First-principles data

Sc5GeTe5 (C2/m) was studied in r2SCAN+rVV10, where its E_f equals -1.35 eV/atom.
As4S3Sc4 (P-3m1) was studied in r²SCAN, where its E_f equals -1.49 eV/atom.
CrCuTe2 (P-3m1) was studied in r²SCAN, where its E_f equals -0.22 eV/atom.
Al2C2Mg2S (R-3m) was studied in HSE06+D3, where its E_f equals -0.60 eV/atom.
PtRhSi (P4/nmm) was studied in r²SCAN, where its E_f equals -0.83 eV/atom.
Within r²SCAN, IrSiTc6 (P-6m2) is found to have an E_f of -0.20 eV/atom.
Within r²SCAN, O13Sr5V3 (P-3) is found to have an E_f of -3.06 eV/atom.
Within HSE, SrCaPb2O6 (R3) is found to have an E_f of -1.72 eV/atom.
LaSbSe (P4/nmm) was studied in r2SCAN+rVV10, where its E_f equals -1.77 eV/atom.
Within r²SCAN, AlCo2Pr2 (C2/c) is found to have an E_f of -0.12 eV/atom.
Ca3PbSe4 (I4/mmm) was studied in r2SCAN+rVV10, where its E_f equals -1.91 eV/atom.
Cu2O4Ti (I4_1/a) was studied in r2SCAN+U, where its E_f equals -1.73 eV/atom.
Measurements on NaNbO3 (orthorhombic perovskite, Pbcm) find a formation enthalpy of -1299 kJ/mol (powder, 298 K, oxide melt solution calorimetry with thermochemical cycle). Within r2SCAN+rVV10, NaNbO3 (R3c) is found to have an E_f of -2.78 eV/atom.
Ba16Ga8TaNb7O48 (P3m1) was studied in r²SCAN, where its E_f equals -2.94 eV/atom.
Within r²SCAN, O4Pb3Tl2 (C2/c) is found to have an E_f of -1.02 eV/atom.
Within r²SCAN, Hf5TiZr3 (P-62m) is found to have an E_f of 0.02 eV/atom.
Within r2SCAN+rVV10, O2Sc2Se (P-3m1) is found to have an E_f of -3.27 eV/atom.
Within PBE0, LuZn3Hf3F21 (Cmc21) is found to have an E_f of -3.54 eV/atom.
CaOs4B4 (P42/n) was studied in r²SCAN, where its E_f equals -0.32 eV/atom.
C2Y3 (P-3m1) was studied in optB86b-vdW, where its E_f equals -0.38 eV/atom.
In experiments on Co2MnAl (alloy, Pm-3m), the formation enthalpy is -110.4 kJ/mol (298 K, high-temperature direct synthesis calorimetry). Co2MnAl (Fm-3m) was studied in r²SCAN, where its E_f equals -0.36 eV/atom.
AgLi5O8P2 (Pm) was studied in r²SCAN, where its E_f equals -2.34 eV/atom.
Within r2SCAN+rVV10, Ga2PoSi (I-42d) is found to have an E_f of -0.07 eV/atom.
PdPt2Ta (P2_1/m) was studied in r²SCAN, where its E_f equals -0.73 eV/atom.